First-principles data

Within HSE06, chalcopyrite silver aluminium sulfide is found to have a calculated band gap of 3.2 eV. Experiment gives AgAlS2 (I-42d) a band gap of 3.13 eV (chalcopyrite).
The (100) face of LiGeBO4 in I-4 was studied in r2SCAN, where its E_vac − E_VBM equals 7.7 eV.
kappa-Co3AlC in Pm-3m was studied in r2SCAN, where its site magnetic moment (max.) equals 0.99 μB, its μ_0M_s equals 0.65 T, its magnitude of the spin polarization at the Fermi level equals 5 % and its magnetic energy difference ΔE = E_other − E_FM (lowest-energy other order) equals 19 meV per magnetic atom.
Within Boltzmann equation in the hybrid HSE06, calcite-type scandium borate (temperature: 300) is found to have a direction-averaged lattice thermal conductivity κ_lat at room temperature from the HSE06 phonon BTE of 18.42 W/(m K), a LTC in the most thermally resistive direction at room temperature from the phonon Boltzmann equation at the HSE06 level of 17.70 W/(m K), a lattice thermal conductivity anisotropy ratio κ_max/κ_min at room temperature (BTE, HSE06) of 1.06, a mean ratio of phonon linewidth to phonon frequency at room temperature from the Boltzmann equation with HSE06 force constants of 1.07 % and an off-diagonal fraction κ_OD/κ_L at room temperature from phonon Boltzmann transport at the HSE06 level of 2.18 %. When ScBO3 (R-3c) is measured, the thermal conductivity is 23 W/(m K) (along c, 300 K, absolute steady-state longitudinal heat flow).
Within r2SCAN, Cd4BeS5 in I-4 (gap: HSE06, wavelength: 589, thickness: 30) is found to have a calculated Kane energy at the minimum direct band gap of 8.70 eV.
CaCu4Al8 in I4/mmm was studied in r²SCAN, from the Fermi surface, where its average plasma frequency equals 4.50 eV.
Within r2SCAN, Ti5VC5 in C2/m is found to have a G of 163 GPa and a tensile modulus of 397 GPa.
Within r²SCANh, In2GeTe in I-42d is found to have an enthalpy of formation of -0.3 eV per atom.